First-principles data

When MoW3Te8 in Imm2 is calculated with rev-vdW-DF2 (remark: doubtful), the hole mass (harmonic mean over directions) is 0.525 m_e.
We ran DFT (PBE) on PdRuSi2 in P21/m and found that its volume is 14.3 Å³/atom.
Measurements on PbZrO3 (Pm-3m) find a density of 7.9826 g/cm³ (cubic perovskite, 520 K, X-ray density from lattice constant) and a = 4.16 Å (cubic perovskite, paraelectric, 523 K). When cubic PbZrO3 in Pm-3m (Pmmm prior to relaxation) is calculated with DFT (PBEsol), the density is 8.104 g/cm³, the mean distance to the nearest neighbour is 2.242 Å, the lattice constant a is 4.140 Å and the shortest distance from Pb to another atom is 2.928 Å.
When Cu2O (Pn-3m) is measured, the Debye temperature is 188 K (cuprite, 298 K). We ran DFT (PBEsol) on cuprite (Cu2O) (remark: doubtful) and found that its transverse speed of sound in a polycrystal is 0.833 km/s and its elastic Debye temperature is 122.1 K.
When a freestanding sheet of Hf2ZrS6 is calculated with HSEsol, the calculated band gap is 1.87 eV.
When D019 Ti3Ga is calculated with DFT (PBEsol) (remark: without LO-TO splitting), the top optical phonon is 290 cm-1.
When Zn7S4Se3 in R3m (+1.6% biaxial strain in the (0001) plane) is calculated with r2SCAN meta-GGA, the volume is 21.4 Å³/atom.
In experiments on LiZn (Fd-3m), the volume is 15.14 Å³/atom (diffraction). We ran PET-OMat-S (machine-learned potential) on LiZn in Pm-3m and found that its volume is 14.7 Å³/atom.